ScAlN2 (P4/mmm), +4.5% shear strain between [100] and [001]; GW (G0W0@PBE); calculated smallest valence-to-conduction band gap at the same k-point 1.648 eV
ilmenite NaBiO3 (R-3); PBE0@PBE; calculated smallest valence-to-conduction band gap at the same k-point 3.417 eV
K1 Li1 O6 Ta2 (R3, No. 146), at 3 GPa; revPBE; calculated smallest valence-to-conduction band gap at the same k-point 2.933 eV
Al1 La2 Lu1 O6 (P4/mmm, No. 123); HSE06@PBE; calculated smallest valence-to-conduction band gap at the same k-point 4.078 eV
O5 Ti1 W1 (Pm, No. 6), at 5 GPa; r²SCAN0; calculated smallest valence-to-conduction band gap at the same k-point 3.442 eV
As1 Ga1 In4 P4 (R3m, No. 160); HSE03; calculated smallest valence-to-conduction band gap at the same k-point 0.717 eV
ScIn3O6 (Cm); DFT-PBE; calculated smallest valence-to-conduction band gap at the same k-point 1.700 eV
O4 Si1 Sn1 (P6_3, No. 173), -1% equibiaxial strain in (0001); DFT-PBE; calculated smallest valence-to-conduction band gap at the same k-point 3.054 eV
Ba1 Se1 (Fm-3m, No. 225), at the lattice parameters of BaS; DFT (r2SCAN); calculated smallest valence-to-conduction band gap at the same k-point 2.332 eV; vs experiment: unstrained Ba1 Se1 (NaCl structure, Fm-3m): smallest direct gap = 3.66 eV (2 K, at X)
cubic Cs3Sb (Fm-3m), -3% uniaxial strain along [110], other dimensions held; DFT-PBE; calculated smallest valence-to-conduction band gap at the same k-point 1.078 eV; vs experiment: unstrained Cs3Sb (alloy, Fd-3m): band gap = 1.6 eV (300 K)
C2 Si1 Ti1 (P3m1, No. 156), (0001) in-plane biaxial strain of +2%, no out-of-plane cell relaxation; DFT-PBE; calculated smallest valence-to-conduction band gap at the same k-point 1.133 eV
O6 Pb1 Sr1 Ti2 (P4mm, No. 99); DFT (r2SCAN); calculated smallest valence-to-conduction band gap at the same k-point 2.864 eV
h-ScN (P63/mmc); hybrid DFT (HSE06); calculated smallest valence-to-conduction band gap at the same k-point 2.250 eV; vs experiment: ScN (rock-salt, Fm-3m): smallest direct gap = 2.1 eV
CuAu-ordered InGaP2 (P-4m2, No. 115); PBE+D3(BJ); calculated smallest valence-to-conduction band gap at the same k-point 0.948 eV; vs experiment: InGaP2 (alloy, F-43m): band gap = 1.9 eV (295 K)
Se1 Sn1, nanosheet, isotropic in-plane strain of +2.25%; DFT-PBE; calculated smallest valence-to-conduction band gap at the same k-point 1.118 eV
Pb4 S3 Se1 (R-3m, No. 166), -2.4% [0001] uniaxial strain; PBE0; calculated smallest valence-to-conduction band gap at the same k-point 1.418 eV